alpha-AgGaO2 [R-3m], +1.6% uniaxial strain along [0001], other dimensions held | TASK | theoretical smallest direct gap 2.719 eV [experimental value: unstrained AgGaO2 (Pna21): band gap = 2.2 eV (powder)]
MgAg6Al [P4/mmm] | HSE06 | theoretical band gap 0.00 eV
GeO2 [P63/mmc] | PBEsol | theoretical band gap 2.41 eV [experimental value: GeO2 (rutile, P42/mnm): band gap = 4.68 eV (10 K, optical absorption)]
CaMg5ZnCu [C2/c] | HSE06 | theoretical band gap 0.00 eV
ThCuNO [P4/nmm] | PBEsol | formation energy -1.67 eV per atom
HfTi$_{3}$Al$_{8}$ [Cm] | rMS-RPBEl | density of states within about 0.4 eV of the Fermi level 0.432 states/eV per atom
MoRu$_{2}$Al$_{6}$ [Fmmm], +0.5% biaxial strain in the (001) plane | SevenNet-l3i5 (machine-learned potential) | volume 14.5 Å³ per atom
trirutile MgTa$_{2}$O$_{6}$ | PBEsol | theoretical smallest direct gap 2.983 eV [experimental value: optical gap = 4.28 eV (at an unstated temperature, from the absorption edge in transmission, on a single crystal)]
CsPbI$_{3}$ [Cmcm], -0.8% biaxial strain in the (001) plane | PET-OMAD-S (machine-learned potential) | energy relative to the unstrained cell 0.366 meV/atom | mean in-plane stress, positive in tension -0.171 GPa
Ta2Ni12Si7 [P-3] | PBEsol | formation energy -0.57 eV per atom
naphthalene (C$_{10}$H$_{8}$), at 0.5 GPa | TASK (remark: doubtful) | hole mass (harmonic mean over directions) 3.143 m_e
Na3Ag3As2 [R-3m] | AM05 | formation energy -0.25 eV per atom
CaZn$_{2}$O$_{3}$ [Immm], on the lattice of SrZn2O3 | HSEsol | theoretical band gap 2.68 eV
YZn2Al [P63/mmc] | HSE06 | density of states within about 0.2 eV of the Fermi level 0.175 states/eV per atom | shear modulus (Hill average) 46.86 GPa | Young's modulus (Hill average) 116.0 GPa | elastic constant C11 141.6 GPa | elastic constant C12 57.86 GPa | elastic constant C13 44.59 GPa
RePt$_{3}$ [P6$_{3}$/mmc] | r2SCAN (remark: without LO-TO splitting) | highest zone-center phonon frequency 184 cm⁻¹
MnPt$_{4}$Ni$_{4}$ [I4/mmm] | PBEsol | formation energy -0.11 eV per atom
CoFe$_{5}$ [Amm2], +2.4% uniaxial strain along [100], other dimensions held | HSE06 | theoretical band gap 0.00 eV
AlNb$_{2}$Mo [Immm] | r2SCAN-L | volume 16.9 Å³ per atom
TaVSi [P$\bar{6}$2m] | PBEsol | volume 14.3 Å³ per atom
TiW$_{5}$Al$_{2}$ [P$\bar{4}$m2] | SevenNet-l3i5 (machine-learned potential) (remark: without LO-TO splitting) | highest zone-center phonon frequency 360 cm⁻¹
CoCu$_{3}$ [Pm$\bar{3}$m], spins parallel | r2SCAN | theoretical band gap 0.00 eV
Ge$_{2}$SnSSe$_{2}$ [C2], C2 order with 56% unlike pairs | LDA | energy relative to the Imm2 order -3.713 meV/atom
InGaS2Se [Cm] | MS2 (remark: doubtful: it includes the strain energy of another functional's geometry) | formation energy -0.62 eV per atom
BeZn$_{2}$Se$_{2}$Te [P3m1] | HSE06 | theoretical smallest direct gap 2.337 eV | hole mass (harmonic mean over directions) 0.322 m_e
MnCu$_{14}$Sn [P4/mmm] | LDA | density of states within about 0.4 eV of the Fermi level 0.372 states/eV per atom | spin polarisation near the Fermi level -19.34 % | largest spin moment on one atom 3.771 μB
HfW2CrN2 [P4mm], on the lattice of TiW2CrN2 | PBEsol | density of states within about 0.2 eV of the Fermi level 0.302 states/eV per atom
Pt$_{5}$Ni [P4/mmm], spins alternating (100) planes | PBEsol (remark: doubtful) | net magnetic moment 0.00 μB per atom
V$_{2}$MoO$_{8}$ [Cmm2], -0.75% uniaxial strain along [100] | HSE06 | theoretical band gap 2.10 eV
Mn$_{2}$RuC$_{6}$N$_{6}$ [P$\bar{3}$1m] | mTASK | largest spin moment on one atom 4.608 μB
In$_{5}$Al$_{2}$N$_{3}$P$_{4}$ [R3m], on the lattice of In5Al2N3As4 | r2SCAN | mean distance to the nearest neighbour 2.314 Å | mean distance from the P site to its 4 nearest neighbours 2.464 Å
ScAuV2O7 [C2] | r2SCAN | formation energy -2.48 eV per atom
C7H5NO5 [P-1] | HSE06+D3(BJ) (remark: doubtful: it includes the strain energy of another functional's geometry) | formation energy -0.41 eV per atom